Within MACE-MPA-0 (machine-learned potential), orthorhombic SnPb<sub>7</sub> in Pmm2, no. 25 (remark: without LO-TO splitting) is found to have an ω<sub>max</sub>(Γ) of 129 1/cm.
cubic diamond (C) (+1.8% shear deformation between [110] and [001]) was studied in PBEsol (remark: without LO-TO splitting), where its ω<sub>max</sub>(Γ) equals 1333 1/cm. In experiments on unstrained C (diamond, Fd-3m), the highest zone-centre phonon is 1332 cm⁻¹ (single crystal, Raman).
Within PBE, trigonal YGa<sub>2</sub>N<sub>3</sub> in P-3m1, no. 164 (remark: without LO-TO splitting) is found to have an ω<sub>max</sub>(Γ) of 597 1/cm.
Within PET-OMat-S+D3(BJ) (machine-learned potential), NaInSe2 in R-3m (+1.2% uniaxial strain along [1-100]) (remark: without LO-TO splitting) is found to have an ω<sub>max</sub>(Γ) of 203 1/cm.
orthorhombic Co<sub>2</sub>NiAg in Pmm2, no. 25 was studied in EAM (force field) (remark: without LO-TO splitting), where its ω<sub>max</sub>(Γ) equals 267 1/cm.
2H-Si was studied in MACE-MPA-0 (machine-learned potential) (remark: without LO-TO splitting), where its ω<sub>max</sub>(Γ) equals 420 1/cm. Measurements on it find a highest zone-centre phonon of 516 cm⁻¹ (4-layer polytype, powder, Raman at room temperature).
hexagonal HfSiC<sub>2</sub> in P6<sub>3</sub>mc, no. 186 was studied in PET-OMAD-S (machine-learned potential) (remark: without LO-TO splitting), where its ω<sub>max</sub>(Γ) equals 830 1/cm.
B2 RbBr (uniaxial ε_[110] = +2.25%, ε<sub>⊥</sub> = 0) was studied in PBE (remark: without LO-TO splitting), where its ω<sub>max</sub>(Γ) equals 62 1/cm. As measured, RbBr (Fm-3m) has a highest zone-centre phonon of 88 cm⁻¹ (film, far-infrared transmission).
trigonal Co<sub>2</sub>NiSi<sub>6</sub> in P-3m1, no. 164 ((0001) in-plane biaxial strain of -3.6%, no out-of-plane cell relaxation) was studied in PBEsol (remark: without LO-TO splitting), where its ω<sub>max</sub>(Γ) equals 445 1/cm.
O3-NaRuO<sub>2</sub> (under uniaxial strain of -4.5% in the [0001] direction) was studied in PET-OMat-S+D3(BJ) (machine-learned potential) (remark: without LO-TO splitting), where its ω<sub>max</sub>(Γ) equals 493 1/cm.
tetragonal ZnSiSb<sub>2</sub> in P4/mmm, no. 123 was studied in MACE-MPA-0 (machine-learned potential) (remark: doubtful: it relaxed to a cell whose proportions differ from the given one's by over 8%; without LO-TO splitting), where its ω<sub>max</sub>(Γ) equals 119 1/cm.
Within r2SCAN+D3(BJ), hexagonal ordered W<sub>0.5</sub>Mo<sub>0.5</sub>S<sub>2</sub> in P-6m2, no. 187 (under uniaxial strain of +1.5% in the [0001] direction) (remark: without LO-TO splitting) is found to have an ω<sub>max</sub>(Γ) of 473 1/cm.
SnSi5C6 in P3m1 was studied in PBEsol (remark: without LO-TO splitting), where its ω<sub>max</sub>(Γ) equals 934 1/cm.
Within PET-OMat-S (machine-learned potential), CaMgFe4O8 in R3m (remark: without LO-TO splitting) is found to have an ω<sub>max</sub>(Γ) of 634 1/cm.
Within PBE+D3(BJ), demicheleite-(I) (BiSI) (under uniaxial strain of -1.5% in the [010] direction) (remark: without LO-TO splitting) is found to have an ω<sub>max</sub>(Γ) of 280 1/cm. Measurements on BiSI (Pnma) find a highest zone-centre phonon of 284 cm⁻¹ (film, Raman).
Within MACE-MPA-0 (machine-learned potential), trigonal Hf<sub>3</sub>V<sub>2</sub> in P3m1, no. 156 (remark: without LO-TO splitting) is found to have an ω<sub>max</sub>(Γ) of 264 1/cm.
Within PET-OMat-S (machine-learned potential), rhombohedral InGaAsSb in R3m, no. 160 (remark: without LO-TO splitting) is found to have an ω<sub>max</sub>(Γ) of 228 1/cm.
CdZnO2 in P4/mmm was studied in PBE (remark: without LO-TO splitting), where its ω<sub>max</sub>(Γ) equals 453 1/cm.
dhcp Pd in P63/mmc (+3% biaxial strain in the (0001) plane, other dimensions held) was studied in PET-OMat-S (machine-learned potential) (remark: without LO-TO splitting), where its ω<sub>max</sub>(Γ) equals 186 1/cm.
Within PBEsol, ScAlO3 in C2/m (-1.6% biaxial strain in the (001) plane) (remark: without LO-TO splitting) is found to have an ω<sub>max</sub>(Γ) of 777 1/cm.
Within PBEsol, orthorhombic ordered Ge<sub>0.25</sub>Si<sub>0.75</sub>O<sub>2</sub> in Pmmm, no. 47 (remark: without LO-TO splitting) is found to have an ω<sub>max</sub>(Γ) of 913 1/cm.
rutile SnO<sub>2</sub> (under uniaxial strain of -1.5% in the [001] direction) was studied in rigid-ion Morse (force field) (remark: without LO-TO splitting), where its ω<sub>max</sub>(Γ) equals 860 1/cm. In the lab, unstrained SnO2 (P42/mnm) shows a highest zone-centre phonon of 781 cm⁻¹ (Raman).
hexagonal MgBi in P-6m2, no. 187 (+1% (0001) biaxial strain) was studied in LDA (remark: without LO-TO splitting), where its ω<sub>max</sub>(Γ) equals 210 1/cm.
Mg5ZnS5Se in P2 was studied in PET-OMAD-S (machine-learned potential) (remark: without LO-TO splitting), where its ω<sub>max</sub>(Γ) equals 372 1/cm.